{"formula": "CaSi2Se5", "sg": "Cmce", "xc": "HSEsol", "calculated E_gap [eV]": 2.71}
{"formula": "tetragonal thallium titanium oxide Tl4TiO4", "sg": "P4_2/n, No. 86", "xc": "r²SCAN+rVV10", "decomposition energy ΔEd (compound minus competing phases) [meV/atom]": 65}
{"formula": "triclinic silver indium gallium oxide AgIn7Ga24O48", "sg": "P1, No. 1", "xc": "HSE06", "density [g/cm^3]": 6.10}
{"formula": "rhombohedral lutetium zirconium nitride Lu8Zr7N6", "sg": "R3m, No. 160", "xc": "r2SCAN", "remark": "the magnetic order is undecided", "maximum local magnetic moment [μB]": 0.20, "magnetic polarization J [T]": 0.02, "absolute DOS spin polarization at EF [%]": 15, "energy advantage of parallel spin alignment over the best alternative arrangement [meV per magnetic atom]": 1}
{"formula": "Pd4VMo7N6", "sg": "P-6m2", "case": "(0001) surface, slab: large", "xc": "r2SCAN", "meta-GGA (r2SCAN) adsorption energy for *H [eV]": -0.34, "meta-GGA (r2SCAN) adsorption energy for *S [eV]": -1.27, "r2SCAN adsorption energy of H relative to that of S [eV]": 0.92}
{"formula": "rhombohedral W-Fe-Al compound W9FeAl", "sg": "R3m, No. 160", "xc": "r2SCAN", "ΔEf [eV/atom]": 0.05}
{"formula": "tetragonal BiAsO4", "sg": "I4_1/amd, No. 141", "xc": "HSE06", "calculated minimum direct band gap [eV]": 4.99, "calculated Eg^SOC [eV]": 4.07, "density [g/cm^3]": 6.77, "decomposition energy ΔEd (compound minus competing phases) [meV/atom]": 16, "experiment": "BiAsO4 (phase not stated): density = 7.14 g/cm³"}
{"formula": "CaBiO(PO4)", "sg": "P21/c", "case": "(111) surface", "xc": "r2SCAN", "surface energy γ [J/m²]": 0.69}
{"formula": "LiAlGe", "sg": "F-43m", "xc": "r2SCAN", "cell volume per atom [Å³ per atom]": 17.7, "experiment": "volume = 17.81 Å³/atom (293 K, diffraction)"}
{"formula": "tetragonal CuHf2Ge2PS", "sg": "P4/nmm, No. 129", "xc": "PBEsol", "ΔEf [eV/atom]": -0.89}
{"formula": "orthorhombic lithium titanium oxide Li4Ti5O12", "sg": "Imma, No. 74", "xc": "HSE06", "cell volume per atom [Å³ per atom]": 10.3}
{"formula": "Sc8Zr4Co2RuSnGe2", "sg": "Immm", "xc": "r2SCAN", "ΔEf [eV/atom]": -0.48}
{"formula": "orthorhombic Yb-Ag-In-Ga compound YbAgInGa", "sg": "Pnma, No. 62", "case": "no spin", "xc": "r2SCAN", "density [g/cm^3]": 9.02, "cohesive energy of the solid [eV/atom]": 2.98, "electronic DOS g(EF) [per eV per atom]": 0.662}
{"formula": "cubic rubidium copper iron fluoride Rb2CuFeF6", "sg": "Fm-3m, No. 225", "xc": "r²SCAN+U", "total magnetic moment per atom [μB per atom]": 0.00}
{"formula": "rhombohedral Rh4In3Li2NaF24", "sg": "R-3, No. 148", "xc": "r2SCAN", "total magnetic moment per atom [μB per atom]": 0.00}
{"formula": "monoclinic neodymium selenide NdSe2", "sg": "P2_1/c, No. 14", "xc": "r²SCAN+rVV10", "density [g/cm^3]": 6.76, "decomposition energy ΔEd (compound minus competing phases) [meV/atom]": -3}
{"formula": "orthorhombic ordered Sn0.25Ge0.75O2", "sg": "Immm, No. 71", "xc": "HSE06", "calculated minimum direct band gap [eV]": 3.28}
{"formula": "monoclinic Sc-Zr-Ni compound ScZr2Ni2(20-3) surface", "sg": "C2/m, No. 12", "case": "no spin", "xc": "r2SCAN", "surface energy γ [J/m²]": 1.70}
{"formula": "monoclinic SnO5S(110) surface", "sg": "C2/c, No. 15", "xc": "r2SCAN", "surface energy γ [J/m²]": 0.45}
{"formula": "monoclinic PoTeO4", "sg": "P2_1/c, No. 14", "xc": "r²SCAN+rVV10", "density [g/cm^3]": 7.44, "decomposition energy ΔEd (compound minus competing phases) [meV/atom]": 25, "cohesive energy of the solid [eV/atom]": 3.84}
{"formula": "La2MgZrO6", "sg": "P21/c", "case": "(010) surface", "xc": "r2SCAN", "r2SCAN-calculated energy of nondissociative adsorption of H2 [eV]": -0.15}
{"formula": "triclinic ReTa5La3Rb3O21", "sg": "P1, No. 1", "xc": "r²SCANh", "ΔEf [eV/atom]": -3.06}
{"formula": "orthorhombic thallium niobium sulfide Tl3NbS4", "sg": "Fdd2, No. 43", "xc": "HSE06", "calculated E_gap [eV]": 2.58, "experiment": "Tl3NbS4 (I-43m): optical gap = 2.5 eV (optical transmittance edge)"}
{"formula": "hexagonal ZrO", "xc": "r2SCAN", "bulk modulus K [GPa]": 211}